Computed values

## Zn2Ti2O5 [Cm]
r2SCAN+U results
mean atomic volume: 11.6 A^3/atom

## Ni2SnRuO6 [R3]
r2SCAN+U+rVV10 results
mean atomic volume: 10.6 A^3/atom

## TiMo2N4 [Cm]
r2SCAN results
mean atomic volume: 10.5 A^3/atom

## K2Sr3Si8 [P-43m]
r2SCAN results
mean atomic volume: 29.3 A^3/atom

## AgCuNi2Fe2O4(BO3)2 [Pbam]
r2SCAN+U results
mean atomic volume: 9.9 A^3/atom

## RbTlGe2Te3 [P2_13]
r2SCAN+rVV10 results
mean atomic volume: 34.7 A^3/atom

## Ga2O2(SeO3) [Pbcm]
r2SCAN+rVV10 results
mean atomic volume: 13.8 A^3/atom

## VMo [Pm-3m]
r2SCAN results
mean atomic volume: 14.3 A^3/atom

## Ag3InHfO5 [P21/m]
r2SCAN results
mean atomic volume: 17.7 A^3/atom

## GaCrGeS5 [P-1]
r2SCAN+rVV10 results
mean atomic volume: 20.8 A^3/atom

## Co2NbSi [Cmcm]
r2SCAN results
mean atomic volume: 12.5 A^3/atom

## SrNi2(PO4)2 [R-3]
r2SCAN+U results
mean atomic volume: 11.2 A^3/atom
expt.: SrNi2(PO4)2 (P-1): volume = 11.50 Å³/atom (diffraction)

## CuAl2Sn2P5 [C2]
r2SCAN+rVV10 results
mean atomic volume: 21.5 A^3/atom

## Ca2PdRhF8 [C2/m]
HSE06 results
mean atomic volume: 14.8 A^3/atom

## Ta3N4 [Pnnm]
r2SCAN results
mean atomic volume: 11.5 A^3/atom

## Ca2PtIrF8 [C2/m]
HSE06 results
mean atomic volume: 14.7 A^3/atom

## KV4O8(PO4)·4H2O [P2/c]
r2SCAN+U results
mean atomic volume: 11.1 A^3/atom

## Ti2TaC2 [P-3m1]
PBEsol results
mean atomic volume: 12.1 A^3/atom

## Tm2GeTe4 [Pnma]
r2SCAN+rVV10 results
mean atomic volume: 31.9 A^3/atom

## CoTi2Te5 [C2/m]
r2SCAN+rVV10 results
mean atomic volume: 25.7 A^3/atom

## AlSi3N5 [P2_1/m]
r2SCAN results
mean atomic volume: 10.7 A^3/atom

## strontium iodide [P-3m1]
r2SCAN+rVV10 results
mean atomic volume: 45.2 A^3/atom
expt.: SrI2 (Pbca): volume = 41.45 Å³/atom (diffraction)

## AuScGeO5 [P212121]
r2SCAN+rVV10 results
mean atomic volume: 11.3 A^3/atom

## NaMnGe [P4/nmm]
r2SCAN results
mean atomic volume: 21.8 A^3/atom

## Tl3Cu8Co2S8 [I4/mmm]
r2SCAN results
mean atomic volume: 17.8 A^3/atom

## W2NiC2 [Imm2]
r2SCAN results
mean atomic volume: 10.8 A^3/atom

## Mn4GeSe2 [C2/m]
r2SCAN results
mean atomic volume: 23.3 A^3/atom

## BaBiCuF7 [Pna2_1]
r2SCAN results
mean atomic volume: 14.5 A^3/atom

## BaCa2MnPHF4 [R3m]
HSE06 results
mean atomic volume: 16.9 A^3/atom

## InSb [Pmma]
r2SCAN+rVV10 results
mean atomic volume: 35.7 A^3/atom
expt.: InSb (F-43m): volume = 33.85 Å³/atom (diffraction)

## Zn2Fe7O12 [Cm]
r2SCAN+U results
mean atomic volume: 10.8 A^3/atom

## La2Mg2Te5 [Pmc2_1]
r2SCAN+rVV10 results
mean atomic volume: 33.8 A^3/atom